Computed values

- MgGeP2 [I-42d], Rh substituting for Ge, 1 in 8: DFT (PBEsol) calculated widest gap near the Fermi level 0.389 eV, calculated gap between filled and empty levels 0.000 eV [expt.: undoped MgGeP2 (sphalerite, F-43m): band gap 2.0 eV]
- TiAu3NaTe4 [P-43m]: HSE06 hybrid DFT calculated widest gap near the Fermi level 1.425 eV, calculated gap between filled and empty levels 1.425 eV
- GeBi4Te7 [P-3m1], bismuth-site yttrium (Y(Bi)) (site 2 of 2), 1/16 substitution: HSE06 hybrid DFT calculated widest gap near the Fermi level 1.113 eV, calculated gap between filled and empty levels 1.113 eV [expt.: undoped GeBi4Te7 (P-3m1): band gap 0.21 eV (powder, temperature dependence of resistivity in the intrinsic region)]
- SrYAuSe3 [Cmcm]: r²SCAN+rVV10 calculated widest gap near the Fermi level 1.540 eV, calculated gap between filled and empty levels 1.540 eV
- Cu2CaSrF8 [I-4], neutral hydrogen interstitial defect (H(i)), 24-atom supercell: HSE06 hybrid DFT (remark: doubtful) calculated widest gap near the Fermi level 2.241 eV
- Cd3Zn3SSe5 [P3m1]: GW (G0W0 from r²SCAN) calculated widest gap near the Fermi level 1.744 eV, calculated gap between filled and empty levels 1.744 eV
- Sn3In4O12 [P1]: rev-vdW-DF2 calculated widest gap near the Fermi level 1.231 eV, calculated gap between filled and empty levels 1.231 eV [expt.: Sn3In4O12 (phase not stated): optical gap 3.5 eV (film, 1e+21 carriers per cm³, 298 K, rough value, sputtered at room temperature, degenerate n-type, optical transmission)]
- Zn2Be2STe3 [P-4m2]: HSE06 hybrid DFT calculated widest gap near the Fermi level 2.207 eV, calculated gap between filled and empty levels 2.207 eV